Crystal	Symmetry	Case	expt.	Method	Theoretical bandgap [eV]
GeSiO4	C2	+2% equibiaxial strain in (010)	-	hybrid DFT (HSE06)	5.55
AgAlAs2P2	C2	at p = 0.5 GPa	-	HSE06@PBE	1.64
InAl2GaPAs3	Pm	+1.5% equibiaxial strain in (001)	-	GW (G₀W₀@PBE)	1.66
zinc blende ZnS	-	-	band gap = 3.6 eV (β, 0 K)	HSE06@PBE	3.15
portlandite CaH2O2	-	+4.5% equibiaxial strain in (0001)	-	hybrid DFT (HSE06)	5.55
ZrGeO4	P-4m2	-	-	TPSS	1.08
GaS	R-3m	ε_[1-100] = -1%, uniaxial	GaS (3-layer polytype, R-3m): band gap = 2.55 eV (film, room-temperature photoluminescence)	HSE06@PBE	2.27
rhombohedral perovskite BiAlO3	-	-	-	hybrid DFT (HSE06)	4.10
SnP	F-43m	-	-	DFT (PBEsol)	0.00
Ge3N4	P31c	+1.5% biaxial strain in the (0001) plane	-	DFT (PBE)	2.03
BaAs2	P6/mmm	keeping the BaSi2 lattice	-	DFT (PBE)	0.00
Mg2HgSeTe2	I-4m2	+2.4% equibiaxial strain in (001)	-	HSE06@PBE	1.57